Computed values

Calculations on Ba2GaNbO6 (Fm-3m, No. 225) with DFT (PBEsol) yield a total (electronic + ionic) dielectric constant of 32.
With MS0, we obtain for CsI (cesium iodide) (P6_3/mmc, No. 194) an atomic volume of 74 Å³ per atom. As measured, CsI (Pm-3m) has a volume of 47.62 Å³/atom (diffraction).
With hybrid DFT (HSE06), we obtain for IrPtCuAl (Pmmm, No. 47) an atomic volume of 13 Å³ per atom.
Calculations on SrCaMgN6C6O6 (R3, No. 146) with DFT (PBEsol) (remark: doubtful) yield an electron effective mass of 1.93 m_0.